DFT (r2SCAN) predicts that In2GaAl2P5 (R3m) (+3.6% uniaxial strain along [1-100]) has an energy relative to the unstrained cell of 10.33 meV/atom and a uniaxial stress, positive in tension of 4.108 GPa. DFT (PBE) predicts that V3Ti3C2N4 (C2/m) has a formation energy of -1.17 eV/atom. PET-OMat-S (machine-learned potential) predicts that AlGa3Sc4N8 (P3m1) has an elastic constant C44 of 58.70 GPa, a Poisson's ratio (Hill average) of 0.313, a longitudinal speed of sound in a polycrystal of 7.468 km/s, a transverse speed of sound in a polycrystal of 3.898 km/s and an elastic Debye temperature of 551.6 K. DFT (PBE) predicts that ordered Zr0.75Hf0.25O2 (Amm2) (under uniaxial strain of -3% in the [100] direction) has a hole mass (harmonic mean over directions) of 1.281 m_e, an energy relative to the unstrained cell of 7.176 meV/atom and a uniaxial stress, positive in tension of -6.590 GPa. SevenNet-0 (machine-learned potential) predicts that Ca3O2Se (P-3m1) (remark: without LO-TO splitting) has a highest zone-center phonon of 377 cm-1. PBE+rVV10L predicts that Pd3Ni3GeSi2 (P-6) has a density of states within about 0.2 eV of the Fermi level of 0.272 states/eV per atom. PET-OMat-S (machine-learned potential) gives Ni2BaP2 (I4/mmm) ((001)-plane biaxial strain: -2%) an energy relative to the unstrained cell of 4.576 meV/atom and a mean in-plane stress, positive in tension of -2.347 GPa. PBE+D3(BJ) predicts that MoSTe (P3m1) has a lattice constant a of 3.315 Å, a lattice constant c of 25.74 Å, a density of 6.932 g/cm³ and a mean distance to the nearest neighbour of 2.540 Å. SevenNet-l3i5 (machine-learned potential) predicts that In4Au (I4/mmm) (remark: without LO-TO splitting) has a highest zone-center phonon of 92 cm-1. DFT (PBEsol) predicts that Mn4Cu4PAs3 (Amm2) (remark: not the ground state) has a lattice constant c of 12.69 Å, a density of 7.750 g/cm³ and a mean distance to the nearest neighbour of 2.369 Å. DFT (PBEsol) predicts that CaCl2 (calcium chloride) (Fm-3m) has a static dielectric constant of 9.9. Experimentally, CaCl2 (deformed rutile, Pnnm) has a static permittivity of 10.5. DFT (PBE) gives Ga4InAlAs6 (Cm) (+3.6% biaxial strain parallel to (001), zero out-of-plane strain) an energy relative to the unstrained cell of 26.99 meV/atom and a mean in-plane stress, positive in tension of 4.373 GPa. PBE+D3(BJ) gives Sb2Se3 (antimony selenide) (Pnma) (under uniaxial strain of -1.5% in the [010] direction) a longest distance from Sb to its first shell of neighbours of 3.105 Å and a mean transverse strain of 0.498 %. DFT (PBE) gives ordered Ge0.25Si0.75 (P3m1) (under uniaxial strain of +1.6% in the [0001] direction) a mean transverse strain of -0.207 %. PET-MAD-S 1.6 (machine-learned potential) gives wurtzite aluminum nitride (under uniaxial strain of +1% in the [11-20] direction) an energy relative to the unstrained cell of 1.085 meV/atom and a uniaxial stress, positive in tension of 3.269 GPa. DFT (PBEsol) predicts that AlInZnO4 (Imma) (under uniaxial strain of -1.5% in the [010] direction) has a volume of 11.0 Å³/atom. DFT (r2SCAN) predicts that AlB2-type HfB2 (P6/mmm) (-1.6% uniaxial strain along [0001]) has a volume of 9.8 Å³/atom. Measurements on unstrained HfB2 (P6/mmm) find a volume of 9.90 Å³/atom (diffraction). DFT (PBEsol) predicts that Hg2CdS3 (C2) has a volume of 23.1 Å³/atom. rev-vdW-DF2 gives ordered W0.25Mo0.75Se2 (Pmm2) ((010)-plane biaxial strain: +0.75%) a volume of 20.8 Å³/atom. revPBE predicts that W2N (ditungsten nitride) (P4_2/mnm) has a density of states within about 0.2 eV of the Fermi level of 0.613 states/eV per atom. SevenNet-0+D3(BJ) (machine-learned potential) gives Al3Ga5Se6S2 (P3m1) a volume of 24.0 Å³/atom. revPBE gives RuCoNi2Al4 (R-3m) (+0.8% biaxial strain in the (0001) plane) a magnetic moment of 0.16 μB/atom. DFT-LDA predicts that SrAgBi (P63/mmc) (+1.12% shear strain between [11-20] and [0001]) has an energy relative to the unstrained cell of 0.289 meV/atom and a shear stress of 0.297 GPa. GW (G₀W₀@PBEsol) gives ZrSiC2 (P6_3mc) (under uniaxial strain of -2.25% in the [0001] direction) a calculated band gap of 1.18 eV.